Calculated properties

Within DFT-PBE, monoclinic LaCuZnP<sub>2</sub> (P2<sub>1</sub>/c) is found to have a cell volume per atom of 19.4 Å^3/atom.
tetragonal Rb<sub>2</sub>CuFeF<sub>6</sub> (I4/mmm) was studied in r²SCAN+U, where its cell volume per atom equals 14.6 Å^3/atom.
Within r²SCAN+rVV10, monoclinic CsScSi<sub>2</sub>O<sub>5</sub>(OH)<sub>2</sub> (P2<sub>1</sub>) is found to have a cell volume per atom of 13.2 Å^3/atom.
hexagonal Ni<sub>3</sub>GeTe<sub>2</sub> (P6<sub>3</sub>/mmc) was studied in DFT-r2SCAN, where its cell volume per atom equals 18.8 Å^3/atom.
Within DFT-r2SCAN, K3W2Cl9 (R3m) is found to have a cell volume per atom of 26.1 Å^3/atom. In experiments on K3W2Cl9 (P63/m), the volume is 25.86 Å³/atom (diffraction).
SrLaAsTe (P4/nmm) was studied in r²SCAN+rVV10, where its cell volume per atom equals 32.9 Å^3/atom.
Within r²SCAN+rVV10, rhombohedral Ba<sub>7</sub>O<sub>2</sub>H<sub>7</sub>Cl<sub>3</sub> (R3m) is found to have a cell volume per atom of 22.8 Å^3/atom.
SbTeI (Pnma) was studied in DFT-r2SCAN, where its cell volume per atom equals 37.7 Å^3/atom. As measured, SbTeI (C2/m) has a volume of 34.63 Å³/atom (diffraction).
monoclinic Zn<sub>3</sub>Sn<sub>2</sub>ON<sub>4</sub> (Cc) was studied in DFT-r2SCAN, where its cell volume per atom equals 13.2 Å^3/atom.
tetragonal LuOF (P4/nmm) was studied in DFT-PBE, where its cell volume per atom equals 13.6 Å^3/atom.
Within DFT-r2SCAN, orthorhombic SrGe<sub>2</sub> (Cmmm) is found to have a cell volume per atom of 25.7 Å^3/atom. In experiments on SrGe2 (P-3m1), the volume is 25.11 Å³/atom (diffraction).
Within r²SCAN+rVV10, triclinic CoSi(OH)<sub>6</sub> (P1) is found to have a cell volume per atom of 6.7 Å^3/atom.
Within r²SCAN+rVV10, hexagonal ZnTlAs (P6<sub>3</sub>/mmc) is found to have a cell volume per atom of 24.6 Å^3/atom.
Ca6La3Os (P21/m) was studied in DFT-r2SCAN, where its cell volume per atom equals 40.9 Å^3/atom.
orthorhombic LiBO<sub>2</sub> (Iba2) (no spin) was studied in r²SCAN+rVV10, where its cell volume per atom equals 9.1 Å^3/atom. In experiments on LiBO2 (P21/c), the volume is 9.26 Å³/atom (diffraction).
tetragonal Cu<sub>2</sub>In<sub>2</sub>TiS<sub>4</sub> (P4<sub>2</sub>/mcm) was studied in DFT-r2SCAN, where its cell volume per atom equals 21.9 Å^3/atom.